{"formula": "La3As2S", "sg": "Immm", "case": "(100) surface, 8.5 Å film", "xc": "DFT (r2SCAN)", "density of electronic states g(E) within roughly 0.2 eV on either side of the Fermi level [states/eV per atom]": 0.500}
{"formula": "CoLaC", "sg": "P42/mmc", "xc": "r2SCAN-L", "remark": "doubtful: the k-mesh, or the interpolation on it, may be too coarse", "density of electronic states g(E) within roughly 0.4 eV on either side of the Fermi level [states/eV per atom]": 0.685}
{"formula": "NiMg7O8", "sg": "P4/mmm", "case": "V_O (q = 0) center (site 3 of 4), 32-site supercell", "xc": "r2SCAN+rVV10", "calculated widest DOS gap near the Fermi level EF [eV]": 0.603, "calculated highest occupied to lowest unoccupied eigenvalue gap [eV]": 0.000}
{"formula": "CuAgF3", "sg": "Pnma", "xc": "DFT-PBEsol", "remark": "without LO-TO splitting", "highest-frequency Γ mode without LO–TO splitting [1/cm]": 419}
{"formula": "RbAuTe", "sg": "P63/mmc", "case": "Ba substituting for Rb, 1 in 8", "xc": "rSCAN", "remark": "doubtful: it includes the strain energy of another functional's geometry", "ΔE_sub [eV]": -0.8}
{"formula": "(101)-oriented Fe2Sc3Mg surface", "sg": "P4/mmm", "case": "t_film = 11.9 Å", "xc": "hybrid DFT (HSE06)", "magnetic moment [Bohr magnetons per atom]": 0.6}
{"formula": "SnPb5SeS5", "sg": "Pm", "xc": "DFT (LDA)", "remark": "doubtful: the gap is so narrow that the bands may be crossed or inverted", "calculated electronic band gap [eV]": 0.1}
{"formula": "CrCoO4", "sg": "Cmcm", "xc": "MACE-MPA-0 (machine-learned potential)", "volume [A^3/atom]": 13, "experiment": "volume 11.92 Å³/atom (diffraction)"}
{"formula": "GaAuZr", "case": "(11-20) surface slab, approximately 9 Å thick, with Zn on the outermost Au sites", "xc": "SOGGA", "vacuum work function [eV]": 4.5}
{"formula": "GaAl3Na4P4H4", "sg": "Cm", "xc": "DFT (r2SCAN)", "volume [A^3/atom]": 17}
{"formula": "V4N2PAs", "sg": "P-6m2", "case": "Cl_N center, on 1 of 8 sublattice sites", "xc": "SG4", "density of electronic states g(E) within roughly 0.4 eV on either side of the Fermi level [states/eV per atom]": 0.684}
{"formula": "(10-10)-oriented Ga3Pt2Sc3 surface", "sg": "P-62m", "case": "t_film = 12.2 Å", "xc": "optB88-vdW", "density of electronic states g(E) within roughly 0.2 eV on either side of the Fermi level [states/eV per atom]": 0.548}